Within the study of adsorption in HSE06+D4 (starting from r2SCAN's structures), a (100) slab of ZrSiO4 (space group I4_1/amd) is found to have a ΔE_ads(H2O) at the HSE06-D4 level of -1.06 eV, a ΔE_ads(NH3) at the HSE06-D4 level of -1.27 eV and a HSE06+D4 adsorption energy difference (H2O minus NH3) of 0.21 eV.
NbTe5 (space group Cmcm) was studied in r²SCAN, where its ΔE_f equals -0.27 eV per atom.
A (110) slab of B2 ZnNi was studied in r²SCAN, where its ΔE_ads(H2O) at the r²SCAN level equals -0.31 eV, its ΔE_ads(NH3) at the r²SCAN level equals -0.72 eV and its adsorption energy of H2O relative to that of NH3 at the r²SCAN level equals 0.41 eV.
The (0001) surface of Hf3Pd3Al2 (space group P63/mcm) was studied in r²SCAN, where its surface energy per unit area equals 1.91 J/m^2.
Within HSE06, Mo2SeS3 (space group P-6m2) is found to have a computed direct band gap of 1.25 eV and a computed fundamental gap including spin–orbit effects of 1.12 eV. When Mo2SeS3 (alloy, P63/mmc) is measured, the optical gap is 1.79 eV (1 layer, photoluminescence).
Within r2SCAN+rVV10, Cu3K3P2 (space group R-3m) is found to have a volume per atom of 22.6 Å³ per atom. When it is measured, the volume is 23.53 Å³/atom (diffraction).
Y3Rh2Au3 (space group P-62m) was studied in r²SCAN, where its modulus of rigidity (G) equals 37 GPa and its elastic modulus (E) equals 100 GPa.
Within RPBE, a (01-12) slab of Ni3Sr4O9 (space group P321) is found to have a RPBE ΔE_ads(*H) of -1.80 eV, a RPBE ΔE_ads(*S) of -0.42 eV and a difference in energy of adsorption (H minus S) at the GGA-RPBE level of -1.38 eV.